Computed values

Se (C2/m) by revPBE (remark: doubtful) → DOS near EF (about ±0.2 eV) 0.170 states/eV per atom
rhombohedral ordered Hf₀.₂Zr₀.₄Ti₀.₄N (R-3m) by LDA (VWN) → calculated bandgap energy 0.0 eV
tetragonal perovskite barium titanium oxide by PET-OMAD-S (machine-learned potential) (remark: without LO-TO splitting) → highest optical phonon frequency at Γ 519 cm-1 [experiment: highest zone-centre phonon 520 cm⁻¹ (tetragonal perovskite, powder, 300 K, Raman spectroscopy)]
monoclinic ordered InTe₀.₁₂₅S₀.₁₂₅Se₀.₇₅ (Cm), +0.8% biaxial strain parallel to (100) by r2SCAN+D3(BJ) → orientationally averaged effective hole mass (harmonic average) 0.213 mₑ
hexagonal C3 In3 Sc1 (P6₃/mmc) by DFT-HSE06 → calculated bandgap energy 1.0 eV
monoclinic Au1 Cu1 Na4 P2 (C2/m), +1.5% biaxial strain parallel to (100) by PBE+D3(BJ) → calculated bandgap energy 0.4 eV
GaAsSe2Te, sheet by DFT-PBE (remark: doubtful) → ionization energy 5.4 eV
rhombohedral Bi1 Na2 O6 Sb1 (R3), +1% biaxial strain parallel to (0001) by SCAN → E_strained − E_unstrained 2.046 meV atom⁻¹, average in-plane normal stress (+ tensile, − compressive) 2.575 GPa
hexagonal C2 Ta1 V1 (P-6), P = 10 GPa by DFT-PBEsol → average volume per atom 10 A^3/atom
SnPtSe4, sheet, +1.2% uniaxial strain in its plane, at right angles to a shortest lattice vector by PBE0@PBE → calculated minimum direct band gap 2.431 eV
orthorhombic ordered Zr₀.₂₅Ti₀.₇₅O₂ (C222), [001] axis strained uniaxially by -2.4% by DFT-PBE → E_strained − E_unstrained 3.340 meV atom⁻¹, uniaxial stress σ (positive in tension) -3.466 GPa
alpha-zirconium, -3.6% (0001) biaxial strain, out-of-plane dimension fixed by DFT-r2SCAN (remark: without LO-TO splitting) → highest optical phonon frequency at Γ 178 cm-1